DFT results

PtAgCu2 (I-4m2, tetragonal) / PBEsol / elastic constant C13 159.4 GPa / elastic constant C33 227.2 GPa / elastic constant C44 63.33 GPa / Drude plasma energy (mean over directions) 6.563 eV / Drude plasma energy (in the basal plane) 6.552 eV / Drude plasma energy (along c) 6.586 eV
AgCu2Al (P-3m1, trigonal) / PBEsol / elastic constant C13 90.31 GPa / elastic constant C33 239.6 GPa / elastic constant C44 46.80 GPa / Drude plasma energy (mean over directions) 7.282 eV / Drude plasma energy (in the basal plane) 7.410 eV / Drude plasma energy (along c) 7.018 eV
GaYN2 (P-4m2) / PBEsol / elastic constant C13 119.0 GPa / elastic constant C33 171.4 GPa / elastic constant C44 26.52 GPa / Poisson's ratio (Hill average) 0.390 / longitudinal speed of sound in a polycrystal 5.797 km/s / transverse speed of sound in a polycrystal 2.465 km/s
wurtzite CdSe / PBEsol / elastic constant C13 38.03 GPa / elastic constant C33 82.37 GPa / elastic constant C44 12.69 GPa / Poisson's ratio (Hill average) 0.370 / longitudinal speed of sound in a polycrystal 3.576 km/s / transverse speed of sound in a polycrystal 1.623 km/s; vs observed: C13 = 38.9 GPa, C33 = 83.66 GPa (hexagonal, class 6mm), C44 = 13.15 GPa (single crystal, 300 K), Poisson's ratio = 0.38 (polycrystal, 295 K, from pulse-echo speeds of sound), longitudinal speed of sound = 3.63 km/s, transverse speed of sound = 1540 m/s (hexagonal, class 6mm, piezoelectrically stiffened shear mode v4D)
NiAs-type ScTe / r2SCAN / elastic constant C13 61.14 GPa / elastic constant C33 110.5 GPa / elastic constant C44 62.66 GPa / Poisson's ratio (Hill average) 0.270 / longitudinal speed of sound in a polycrystal 4.534 km/s / transverse speed of sound in a polycrystal 2.546 km/s
NiAgAl (I4mm, tetragonal) / PBEsol / elastic constant C13 121.6 GPa / elastic constant C33 175.4 GPa / elastic constant C44 84.39 GPa / Drude plasma energy (mean over directions) 6.645 eV / Drude plasma energy (in the basal plane) 6.994 eV / Drude plasma energy (along c) 5.885 eV
RhIrAl2 (P4/mmm, tetragonal) / PBEsol / elastic constant C13 180.0 GPa / elastic constant C33 326.7 GPa / elastic constant C44 129.2 GPa / Drude plasma energy (mean over directions) 4.531 eV / Drude plasma energy (in the basal plane) 4.570 eV / Drude plasma energy (along c) 4.453 eV
hcp Y (P63/mmc, hexagonal) / PBEsol / elastic constant C13 24.18 GPa / elastic constant C33 83.43 GPa / elastic constant C44 25.92 GPa / Poisson's ratio (Hill average) 0.239 / longitudinal speed of sound in a polycrystal 4.061 km/s / transverse speed of sound in a polycrystal 2.378 km/s; vs observed: C13 = 21 GPa (hcp, single crystal, 300 K), C33 = 76.9 GPa (hcp, single crystal, 300 K), C44 = 24.3 GPa (hexagonal, single crystal, 298 K), Poisson's ratio = 0.258 (hcp), longitudinal speed of sound = 4.38 km/s, transverse speed of sound = 2420 m/s (α)
alpha-Ta2C (P-3m1) / PBEsol / elastic constant C13 150.2 GPa / elastic constant C33 524.0 GPa / elastic constant C44 137.8 GPa / Poisson's ratio (Hill average) 0.268 / longitudinal speed of sound in a polycrystal 5.577 km/s / transverse speed of sound in a polycrystal 3.140 km/s
wurtzite BeO, at 12 GPa / PBEsol / elastic constant C13 122.0 GPa / elastic constant C33 541.7 GPa / elastic constant C44 143.6 GPa / Poisson's ratio (Hill average) 0.242 / longitudinal speed of sound in a polycrystal 12.28 km/s / transverse speed of sound in a polycrystal 7.167 km/s; vs observed: BeO (P63mc) at ambient pressure: Poisson's ratio = 0.25 (ceramic, typical value); BeO (bromellite, P63mc) at ambient pressure: C13 = 88.4 GPa (single crystal); BeO (wurtzite, P63mc) at ambient pressure: C33 = 491.6 GPa (298 K, ultrasonic), C44 = 147.7 GPa (single crystal, 298 K, adiabatic), longitudinal speed of sound = 12.157 km/s (298 K, Hill average from single-crystal constants, ultrasonic pulse), transverse speed of sound = 7.279 km/s (298 K, Hill average from single-crystal constants, ultrasonic pulse)
HfWN (P3m1, trigonal) / PBEsol / elastic constant C13 185.6 GPa / elastic constant C33 470.6 GPa / elastic constant C44 129.4 GPa / Drude plasma energy (mean over directions) 5.091 eV / Drude plasma energy (in the basal plane) 4.894 eV / Drude plasma energy (along c) 5.464 eV
WVN (R3m, rhombohedral) / PBEsol / elastic constant C13 242.4 GPa / elastic constant C33 475.1 GPa / elastic constant C44 85.17 GPa / Drude plasma energy (mean over directions) 4.559 eV / Drude plasma energy (in the basal plane) 4.565 eV / Drude plasma energy (along c) 4.548 eV